Ga1 Sb1
functional: MS2
formation energy: -0.1 eV/atom
lab value: formation enthalpy = -41.9 kJ/mol

Li2Ti6O13 [C2/m], Nb on Ti's site, site 4i at 0.12 0 0.09, in the growth that favours it most
functional: r2SCAN with HSE06 band edges
remark: further charges may be stable
formation energy with Fermi level in mid gap: -1.37 eV